Computed values

With DFT-PBEsol, we obtain for tetragonal LaTiPt₂Ga (space group I4̄m2) a calculated VBM–CBM gap of 0.00 eV.
Calculations on BeZnGeTe4 (space group I-4) with DFT-HSE06 yield a lowest zone-centre optic mode frequency (negative when imaginary) of 63.68 1/cm.
Calculations on rhombohedral ordered BaGa₀.₅Al₀.₅ (space group R3m) with PET-OMAD-S (machine-learned potential) yield a B0 of 22 GPa.
Calculations on tetragonal MoCuAl₄ (space group I4/mmm) with SCAN yield a calculated VBM–CBM gap of 0.00 eV.
Calculations on orthorhombic Sr₂NiSi₃ (space group Pmm2) with DFT (LDA) yield a calculated VBM–CBM gap of 0.00 eV.
Calculations on Sb2S2Se (space group R-3m) (-1.5% biaxial strain in the (0001) plane) with PBE0-1/3 yield a calculated minimum direct band gap of 1.895 eV. Experiment gives Sb2S2Se (alloy, Pnma) a band gap of 1.42 eV (film, optical transmission).
Calculations on monoclinic ditin trisulfide (space group C2/m) with DFT-HSE06 yield a density of states within about 0.4 eV of the Fermi energy of 0.255 states/eV per atom.
With DFT-r2SCAN, we obtain for cubic PdRhIn₂ (space group Fm3̄m) a density of states within about 0.2 eV of the Fermi energy of 0.500 states/eV per atom, an avg. Fermi velocity vF of 7.029 10⁵ m/s, a directionally averaged bare plasma frequency of 6.691 eV and a direction-averaged resistivity scaling figure of merit (ρ0λ) of 8.902 10⁻¹⁶ Ω m².
With DFT-PBEsol, we obtain for CdZn2S2Se (space group C222) a volume of 19.7 Å^3/atom.
With DFT-r2SCAN, we obtain for CaBi2HfO6 (space group R3) (at 6 GPa) a lowest zone-centre optic mode frequency (negative when imaginary) of 79.22 1/cm, a one-third of the trace of the high-frequency dielectric tensor of 5.288, a long-wavelength index of refraction (isotropic average) of 2.300 and a birefringence Δn (ne − no) of -0.071.
With PBEsol+DMFT, we obtain for L12 Fe₃Ge (-2% uniaxial strain along [111]) a calculated VBM–CBM gap of 0.00 eV.
Calculations on cubic PdCuAl₂ (space group Fm3̄m) with rSCAN yield a formation energy per atom of -0.55 eV/atom.
With rVV10, we obtain for trigonal Sn₂GeS₃Se₃ (space group P3m1) a volume of 24.4 Å^3/atom.
Calculations on cubic MgLu₂Ag (space group Fm3̄m) with DFT-PBEsol yield a B0 of 63 GPa.
With SevenNet-0 (machine-learned potential), we obtain for orthorhombic In₂Ga₂AsSb₃ (space group Pmm2) (-1% biaxial strain in the (100) plane) a volume of 31.2 Å^3/atom.
Calculations on hexagonal SrPdSb (space group P6̄m2) (+3% uniaxial strain along [1-100], other dimensions held) with DFT-r2SCAN yield a lowest zone-centre optic mode frequency (negative when imaginary) of 90.05 1/cm.
With GAM, we obtain for orthorhombic LaAgHgGa₂ (space group F222) a volume of 23.3 Å^3/atom.
With DFT-r2SCAN, we obtain for rhombohedral GaAl₃P₂As₂ (space group R3m) a lowest zone-centre optic mode frequency (negative when imaginary) of 65.26 1/cm.
Calculations on tetragonal Na₂AlGaS₄ (space group I4̄) with DFT-r2SCAN (remark: without LO-TO splitting) yield a highest-frequency Γ mode without LO–TO splitting of 451 1/cm.
Calculations on rhombohedral BeCdZn₂S₄ (space group R3m) with SevenNet-0 (machine-learned potential) yield an elastic tensor component C44 of 22.42 GPa, a Hill-averaged Poisson ratio of 0.333, a speed of sound (longitudinal, polycrystalline) of 5.093 km s⁻¹, a polycrystalline shear wave velocity of 2.547 km s⁻¹ and an elastic Debye temperature θD of 312.8 K.
Calculations on GeSi3 (space group P3m1) (-2.4% biaxial strain in the (0001) plane) with DFT-PBEsol yield a calculated minimum direct band gap of 0.950 eV.
With DFT (LDA), we obtain for cubic Zr₄BN₃ (space group Pm3̄m) a formation energy per atom of -1.83 eV/atom.
Calculations on CaCu2 (space group Imma) with OFR2 yield a density of states within about 0.2 eV of the Fermi energy of 0.386 states/eV per atom.
Calculations on monoclinic CaLa₂TiO₆ (space group C2/m) with DFT-HSE06 yield an average Ca-site bond length (6 nearest neighbors) of 2.286 Å.